We ran optB88-vdW on neutral As$_\text{Se}$ in AsSeCl in No. 12 (36-atom host supercell) and found that its computed widest gap near the Fermi level is 0.870 eV and its computed gap between filled and empty levels is 0.000 eV.
When a neutral O interstitial in Hf3Zr2S6Se4 in P3m1 (45-atom cell) is calculated with HSE06+D3(BJ), the computed widest gap near the Fermi level is 0.733 eV and the computed gap between filled and empty levels is 0.733 eV.
When a sheet of VSe2H is calculated with HISS, the computed widest gap near the Fermi level is 2.608 eV and the computed gap between filled and empty levels is 2.608 eV.
We ran HLE17 on Te$_\text{S}$ (site 6 of 8) in AsS$_{2}$ in No. 4 (6.25% Te-doped) and found that its computed widest gap near the Fermi level is 1.349 eV and its computed gap between filled and empty levels is 1.349 eV.
When Sb$_\text{Te}$ (next to 1 Ag, 1 Cu and 2 In) in Ag$_{3}$CuIn$_{4}$Te$_{8}$ in No. 81 (1 of 16 replaced) is calculated with r²SCAN+rVV10, the computed widest gap near the Fermi level is 0.381 eV and the computed gap between filled and empty levels is 0.000 eV.
When neutral Rb$_\text{Sr}$ in Rb$_{2}$SrCaAs$_{2}$ in No. 115 (24-atom host supercell) is calculated with r2SCAN, the computed widest gap near the Fermi level is 1.294 eV and the computed gap between filled and empty levels is 0.000 eV.
When As$_\text{Sb}$ in Cs$_{2}$K$_{2}$ZnSb$_{2}$ in No. 166 (1 of 8 replaced) is calculated with r²SCAN+rVV10, the computed widest gap near the Fermi level is 1.353 eV and the computed gap between filled and empty levels is 1.353 eV.
We ran HSE06 on neutral Li$_\text{i}$ in HMnNiO$_{3}$ in No. 36 (24-atom host supercell) and found that its computed widest gap near the Fermi level is 1.392 eV, its computed gap between filled and empty levels is 0.299 eV, its net spin moment of the cell is 1 μB and its largest spin moment on one atom is 4.437 μB.
When neutral V$_\text{Se}$ in SnZnSeTe in No. 8 (36-atom host supercell) is calculated with HSE06, the computed widest gap near the Fermi level is 0.658 eV and the computed gap between filled and empty levels is 0.658 eV.
We ran DD-RSH-CAM on In$_{4}$TeS$_{3}$ in No. 6 and found that its computed widest gap near the Fermi level is 1.843 eV and its computed gap between filled and empty levels is 1.843 eV.
We ran r²SCAN+SOC on Ga substituting for Sn in SnSi5C6 in P-4m2 (1 in 4) and found that its computed widest gap near the Fermi level is 1.323 eV and its computed gap between filled and empty levels is 0.000 eV.
We ran HSE06+D3(BJ) on neutral S$_\text{Se}$ (site 1 of 5) in Hf$_{3}$Zr$_{2}$S$_{5}$Se$_{5}$ in No. 156 (45-atom host supercell) and found that its computed widest gap near the Fermi level is 1.282 eV and its computed gap between filled and empty levels is 1.282 eV.
We ran DD-r²SCANH on Ba$_\text{Ti}$ in columbite TiO$_{2}$ (1 of 16 replaced) and found that its computed widest gap near the Fermi level is 3.715 eV and its computed gap between filled and empty levels is 3.715 eV. Measurements on TiO2 (Pbcn) find an optical gap of 3.18 eV (nanostructure, roughly, taken as an indirect gap, at an unstated temperature, by EELS and diffuse reflectance, on a nanocrystalline powder).
We ran r2SCAN on HfZr$_{2}$S$_{4}$Se$_{2}$ in No. 164 and found that its computed widest gap near the Fermi level is 0.869 eV and its computed gap between filled and empty levels is 0.869 eV.
We ran HSE06 on 2H-SiC and found that its computed widest gap near the Fermi level is 3.165 eV and its computed gap between filled and empty levels is 3.165 eV. In experiments on it, the band gap is 3.33 eV (2H).
When a neutral Sb-on-Al antisite (next to 4 Sb) in Ga2Al4AsSb5 in C2 (36-atom cell) is calculated with HSE06 (remark: doubtful: the run may have ended in a false, metastable or unconverged electronic or spin state), the computed widest gap near the Fermi level is 0.361 eV, the computed gap between filled and empty levels is 0.000 eV, the net spin moment of the cell is 0.000 μB and the largest spin moment on one atom is 0.055 μB.